crystal, symmetry, measured, method, remark, result
Ba2CaB2O6, R-3m, Ba2CaB2O6 (C2/m): volume = 13.76 Å³/atom (diffraction), PBEsol, -, volume 13.6 Å³ per atom
Mn5Si2Al, I4/mmm, -, HSE03, doubtful: it relaxed to a cell whose proportions differ from the given one's by over 8%, computed band gap 0.00 eV
MgAg3, Pmmn, -, r²SCAN, -, lattice constant a 4.770 Å; lattice constant b 5.808 Å; lattice constant c 5.033 Å; density 8.286 g/cm³; mean distance to the nearest neighbour 2.894 Å
AgPbSeF, P4/nmm, -, vdW-DF3-opt1, -, hole mass (harmonic mean over directions) 0.525 m_e; shear modulus (Hill average) 24.43 GPa; Young's modulus (Hill average) 65.24 GPa; elastic constant C11 105.1 GPa; elastic constant C12 55.07 GPa
CrIr2, Cm, -, r²SCAN, -, formation energy -0.07 eV per atom
Rb3AgNa2Li2Te4, Fmm2, -, PBEsol+D3(BJ), doubtful: it includes the strain energy of another functional's geometry, formation energy -0.82 eV per atom
NiMn2TiO6, R3, -, PBEsol, -, bulk modulus 189 GPa
MnInAsSe, R3m, -, PBEsol, not the ground state, volume 26.3 Å³ per atom